double perovskite Ba₂YTaO₆ [Fm-3m, no. 225] | PBE | calculated energy band gap 3.40 eV [observed: band gap 4.6 eV (powder, diffuse reflectance)]
C14 Laves phase CaLi2 [P63/mmc], (10-10) surface, 5.3 Å film | PBEsol | surface energy per unit area 0.54 J/m^2
HgZn4Se4Te [Imm2], (100) surface, 8.4 Å film | AM05 | CBM depth below vacuum 4.07 eV
Pt7PdGeSi7 [Pm], neutral Pt vacancy (site 1 of 7), 32-atom cell | PBEsol | average displacement of first-nearest-neighbor atoms away from the defect site -0.112 Å | maximum host-atom displacement 0.364 Å
B₁₁SiAs₂ [Cm, no. 8], middle impurity pair | PBEsol | calculated max. energy gap near EF 0.844 eV | calculated energy gap between occupied and unoccupied states 0.091 eV
GeSi5N8 [Pm], S substituting for N (site 3 of 8), 1 in 16 | SevenNet-0 (machine-learned potential) | ΔE_sub 3.13 eV
hexagonal ZnSe, (10-10) face, d_slab = 3.5 Å | HSE06@PBE | calculated energy band gap 3.19 eV [observed: bulk ZnSe (wurtzite, P63mc): band gap 2.83 eV (300 K)]
HfCoSi, (110) film, thickness ≈ 8 Å, indices referred to the ordered cell | PBEsol | calculated energy band gap 0.00 eV